{"formula": "triclinic CoRh3As4P4", "sg": "P1, #1", "xc": "MACE-MPA-0 (machine-learned potential)", "cell volume per atom [A^3/atom]": 16.0}
{"formula": "tetragonal Zr2FeIr2CoAl2", "sg": "P-4m2, #115", "case": "in the Ti2FeIr2CoAl2 lattice", "xc": "PBEsol+DMFT", "largest long-lived d-shell local moment in the paramagnetic state [Bohr magnetons]": 0.470, "maximum short-time (τ = 0) d-shell moment [Bohr magnetons]": 1.607, "effective mass enhancement": 1.611}
{"formula": "trigonal SnPtS4", "sg": "P3m1, #156", "case": "-1% (0001) biaxial strain", "xc": "GW (G0W0@PBEsol)", "theoretical energy band gap [eV]": 1.30}
{"formula": "trigonal NaMgSbI6", "sg": "P312, #149", "xc": "LDA", "remark": "doubtful", "CBM effective mass [m_0]": 0.90}
{"formula": "cubic PtSe2", "sg": "Pa-3, #205", "xc": "GFN1-xTB (tight binding)", "cell volume per atom [A^3/atom]": 20.1, "expt.": "PtSe2 (P-3m1): volume = 20.18 Å³/atom (diffraction)"}
{"formula": "trigonal In2AlAs3", "sg": "P-3m1, #164", "xc": "PBEsol", "lowest zone-centre optic mode frequency (negative when imaginary) [cm-1]": 58.21}
{"formula": "SrAg2GeS2Se2", "sg": "P1", "case": "P1 order with 56% unlike pairs", "xc": "r2SCAN", "CBM effective mass [m_0]": 0.24}
{"formula": "Ag2VPO6", "sg": "C2/m", "case": "-1% biaxial strain in the (100) plane", "xc": "RS-DDH", "theoretical energy band gap [eV]": 3.75}
{"formula": "tetragonal HfVSb", "sg": "I4/mmm, #139", "case": "-0.5% (110) biaxial strain", "xc": "BEEF-vdW", "cell volume per atom [A^3/atom]": 19.3}
{"formula": "hcp Al", "sg": "P63/mmc", "case": "-0.8% uniaxial strain along [0001]", "xc": "PBEsol", "average DOS within approximately ±0.2 eV of the Fermi level [states/eV per atom]": 0.423, "Fermi-surface average of v_F [10⁵ m/s]": 14.59}
{"formula": "monoclinic HfTiVTa2C5", "sg": "Pm, #6", "case": "+2.4% (001) biaxial strain", "xc": "WC", "theoretical energy band gap [eV]": 0.00}
{"formula": "orthorhombic Mn3Co4Al", "sg": "Cmcm, #63", "xc": "r2SCAN", "theoretical energy band gap [eV]": 0.00}
{"formula": "orthorhombic MgAsF5", "sg": "Immm, #71", "xc": "PBEsol", "remark": "doubtful: the cell is unstable against strain in DFT", "incompressibility [GPa]": 78}
{"formula": "tetragonal MgGeO3", "sg": "P4mm, #99", "xc": "SevenNet-l3i5+D3(BJ) (machine-learned potential)", "elastic stiffness constant C11 [GPa]": 199.9, "elastic stiffness constant C12 [GPa]": 118.9, "elastic stiffness constant C13 [GPa]": 42.58, "elastic stiffness constant C33 [GPa]": 155.6, "elastic stiffness constant C44 [GPa]": -894.0}
{"formula": "trigonal Ni3CuAl2", "sg": "P3m1, #156", "case": "-2.4% (11-20) biaxial strain", "xc": "MACE-MPA-0 (machine-learned potential)", "strain-induced change in total energy [meV atom⁻¹]": 11.78, "mean in-plane stress σ_∥ (positive = tensile) [GPa]": -6.481}
{"formula": "cubic CoIrAl", "sg": "F-43m, #216", "case": "↑↑↓ spin order", "xc": "LDA", "theoretical energy band gap [eV]": 0.00}
{"formula": "trigonal Ni2Al3", "sg": "P-3m1, #164", "case": "in the Rh2Al3 lattice", "xc": "r2SCAN", "elastic stiffness constant C33 [GPa]": 185.0, "elastic stiffness constant C44 [GPa]": 74.71, "Hill-averaged Poisson ratio": 0.158, "isotropic aggregate V_P [km/s]": 6.433, "polycrystalline shear wave velocity [km/s]": 4.101, "Debye temperature from elastic wave velocities [K]": 541.0}
{"formula": "W2SSeTe2", "sg": "P3m1", "xc": "GW (G0W0@r2SCAN)", "theoretical E_g (direct) [eV]": 0.694}
{"formula": "tetragonal Pd5PbAs", "sg": "P4/mmm, #123", "case": "-0.8% (001) biaxial strain", "xc": "r2SCAN", "reflectance R at λ = 589 nm [%]": 63.82, "589 nm refractive index": 2.820, "Im(ñ) at 589 nm": 4.072, "193 nm refractive index": 1.535, "Im(ñ) at 193 nm": 1.744}
{"formula": "triclinic C16H30Si2", "sg": "P-1, #2", "xc": "rVV10", "lowest zone-centre optic mode frequency (negative when imaginary) [cm-1]": 46.14}
{"formula": "tetragonal Fe7InN2", "sg": "P4/mmm, #123", "xc": "PBEsol+DMFT", "largest long-lived d-shell local moment in the paramagnetic state [Bohr magnetons]": 2.560, "maximum short-time (τ = 0) d-shell moment [Bohr magnetons]": 2.798}
{"formula": "triclinic ordered AgAlS0.5Te1.5", "sg": "P1, #1", "xc": "PBEsol", "cell volume per atom [A^3/atom]": 27.3}
{"formula": "tetragonal MgC2", "sg": "P42/mnm, #136", "case": "+0.8% (001) biaxial strain", "xc": "DD-RSH-CAM", "strong-absorption onset (α = 10 μm⁻¹) [eV]": 6.497, "reflectance R at λ = 589 nm [%]": 10.54, "589 nm refractive index": 1.961, "Im(ñ) at 589 nm": 0.000, "193 nm refractive index": 2.757, "Im(ñ) at 193 nm": 0.145}
{"formula": "orthorhombic PrFeSiGe", "sg": "Amm2, #38", "case": "-3% uniaxial deformation along [001]", "xc": "PBEsol", "cell volume per atom [A^3/atom]": 16.8}